Computed values

Crystal	Space group	Case	Method	Remark	Result	expt.
Ni2NH	P-4m2	lattice fixed to that of Ni2NF	revTPSS	-	computed bandgap energy 0.0 eV	-
SnS2	Fd-3m	+0.8% uniaxial strain along [111]	DFT-PBEsol	-	conduction-band effective mass 0.41 m_0	-
TiO2(B)	C2/m	+2.4% biaxial strain parallel to (001)	DFT-PBEsol	-	a 12.46 Å; b lattice parameter 3.823 Å; cell length c 6.439 Å; mass density 3.626 g cm⁻³; mean distance to the closest neighbouring atom 1.868 Å; min. Ti–1NN distance 1.765 Å	TiO2 (C2/m): a = 12.179, b = 3.741, c = 6.525 Å (powder, diffraction, on the paper's own axes); unstrained TiO2 (TiO2(B), monoclinic, C2/m): density 3.73 g/cm³
alpha-AlF3	R-3c	-	DFT (r2SCAN)	-	cell volume per atom 11 Å³ per atom	volume 10.90 Å³/atom (diffraction)
Nb2W2S7Se	P3m1	-1.5% uniaxial strain along [1-100]	rev-vdW-DF2	-	computed bandgap energy 0.0 eV	-
chalcopyrite AgGaSe2	I-42d	-	HSE06@PBE	-	computed bandgap energy 1.3 eV	band gap 1.7 eV (optical absorption edge)
Ni4GeSi3	R3	+1% biaxial strain parallel to (0001)	DFT-PBEsol	-	a 6.427 Å; cell length c 7.814 Å; mass density 6.981 g cm⁻³; mean distance to the closest neighbouring atom 2.366 Å; min. Ni–1NN distance 2.355 Å; maximum first-shell bond length around nickel 2.845 Å	-
TiWN	Cm	-	LAK	doubtful: it includes the strain energy of another functional's geometry	formation energy per atom -0.8 eV per atom	-
ReSSe	P-6m2	-	PBE+D3(BJ)	-	cell volume per atom 18 Å³ per atom	-
Sc2Al3BN6	P3m1	-	hybrid DFT (HSE06)	-	computed bandgap energy 3.6 eV	-
Al4NPSb2	R3m	-	PET-OMat-S (machine-learned potential)	-	C11 -108.6 GPa; C12 235.7 GPa; C13 43.86 GPa; C33 147.3 GPa; C44 10.32 GPa	-
Co4B3	C2/c	-	revTPSS	-	magnetization M 0.2 μB/atom	-
Ga3AlP4	P3m1	+2% uniaxial deformation along [0001], cell otherwise fixed	rSCAN	-	conduction-band effective mass 0.30 m_0	-
orthorhombic Ba2SiO4	Pnma	-	rigid-ion Morse (force field)	-	cell volume per atom 17 Å³ per atom	volume 15.84 Å³/atom (diffraction)
CaZnO2	P3m1	-	rigid-ion Morse (force field)	-	cell volume per atom 11 Å³ per atom	-
CaCrCl5	C2/c	spins ferromagnetic	DFT-PBEsol	-	magnetization M 0.4 μB/atom	-